DFT results

NiYSi2 [#166] by HSE12 → density of states within about 0.2 eV of the Fermi level 0.226 states/eV per atom, mean Fermi velocity 8.333 10⁵ m/s
KGaPH [P3m1] by DFT (LDA) → static permittivity 9.8
Sn2Ca4TeSe5 [#12] by DFT-HSE06 → mean distance from Te to its 6 nearest neighbours 3.112 Å, mean distance from Se to its 6 nearest neighbours 3.019 Å
PtAu7 [#225] by PET-OMAD-S (machine-learned potential) → energy of formation 0.01 eV per atom
NiHg [#221], ε_biax = -1.5% in the (001) plane by DFT-PBEsol → volume 14.7 Å³ per atom [measured: unstrained NiHg (P4/mmm): volume 13.98 Å³/atom (diffraction)]
Au [Fm-3m] by r2SCAN+SOC → volume 17.4 Å³ per atom [measured: volume 16.96 Å³/atom (diffraction)]
Fe2CuAl3 [P4/mmm], -1.5% uniaxial strain along [110] by DFT-PBEsol → volume 11.8 Å³ per atom
Pb2Sb2O7 [#12] by DFT (LDA) (remark: doubtful) → mean electron mass 0.50 electron masses